- rhombohedral Al5 As4 In2 Sb3 in R3m: GGA-PBEsol E_form -0.21 eV per atom
- monoclinic Co1 Pt1 Sn1 in C2/m: GGA-PBEsol B0 180 GPa
- trigonal Hg1 I1 In1 Te1 in P3m1, ε_biax = -0.8% in the (0001) plane: r2SCAN+D3(BJ) directionally averaged hole effective mass (harmonic mean) 0.358 m₀, E_strain 0.721 meV per atom, direction-averaged in-plane stress σip (positive for tension) -0.395 GPa
- tetragonal YNbO4 in I41/a, +1% biaxial strain in the (001) plane: HSE calculated band gap 5.42 eV [experiment: unstrained YNbO4 (C2/c): band gap = 4.1 eV]
- tetragonal MnTe (manganese telluride) in P42/mnm: DFT-LDA (remark: not the ground state) N(E) within ~0.2 eV of EF 0.411 states/eV per atom, near-EF spin polarization -59.04 %, maximum spin magnetic moment on a single atom 4.241 μB [experiment: MnTe (hexagonal NiAs type, P63/mmc): ordered moment = 4.8 μB (for Mn, neutron diffraction)]
- TaPd in P4/mmm: GGA-PBEsol atomic volume 15.8 A^3/atom
- monoclinic C7H5P in Pc, under uniaxial strain of +0.5% in the [010] direction: rVV10 (remark: doubtful) directionally averaged hole effective mass (harmonic mean) 2.447 m₀
- TaCo2Al in Fm-3m, +1% biaxial strain in the (001) plane: MVS calculated band gap 0.00 eV